First-principles data

Crystal & Space group & Method & Average volume per atom [Å^3/atom] & experiment \\
\hline
NbReO6 & P1 & r²SCAN+rVV10 & 13 & - \\
cesium heptafluorotungstate(VI) (CsWF7) & R3 & r2SCAN & 17 & - \\
CsBr2F & P4/mmm & optB86b-vdW & 33 & - \\
potassium hexaboride (KB6) & Pm-3m & r2SCAN & 11 & - \\
orthorhombic perovskite sodium magnesium fluoride & - & r²SCAN+rVV10 & 11 & volume = 11.17 Å³/atom (125 K, diffraction) \\
CaMg2TeO6 & R3 & r2SCAN & 11 & - \\
AcBr2Cl & Cmcm & r²SCAN+rVV10 & 32 & - \\
Re3C & P63/mmc & r2SCAN & 12 & - \\
NaBaSe & P4/nmm & r2SCAN & 39 & - \\
CaScGe & P4/nmm & r²SCAN+rVV10 & 25 & - \\
Ca3P2 & Pnma & r²SCAN+rVV10 & 25 & - \\
K2AuAs & Cmcm & vdW-DF3-opt2 & 29 & - \\